Computed values

1. RuRh (space group C2/m), -1.6% (100) biaxial strain: GGA-PBE unit cell dimension a 9.018 Å, cell parameter along the b axis 2.649 Å, cell parameter along the c axis 4.608 Å, crystal density 12.49 g/cm^3, average nearest-neighbor distance ⟨d_NN⟩ 2.638 Å, shortest Ru nearest-neighbour distance 2.638 Å
2. Eu3Pr4Ir3 (space group P63mc): PBE+U unit cell dimension a 10.40 Å, cell parameter along the c axis 6.543 Å
3. KZn2BO3Cl2 (space group R32), +0.8% (0001) biaxial strain: GGA-PBEsol unit cell dimension a 4.994 Å, cell parameter along the c axis 25.52 Å, crystal density 2.708 g/cm^3, average nearest-neighbor distance ⟨d_NN⟩ 1.898 Å, shortest O nearest-neighbour distance 1.380 Å, first-shell O bond distance (max.) 1.380 Å; vs lab value: unstrained KZn2BO3Cl2 (R32): a = 4.962, c = 26.386 Å (293 K, X-ray diffraction)
4. Ba2ZrTiO6 (space group P4/mmm), under 12 GPa pressure: GGA-PBEsol unit cell dimension a 5.635 Å, cell parameter along the c axis 4.017 Å, crystal density 6.635 g/cm^3, average nearest-neighbor distance ⟨d_NN⟩ 2.130 Å, shortest Ba nearest-neighbour distance 2.818 Å, first-shell Ba bond distance (max.) 2.830 Å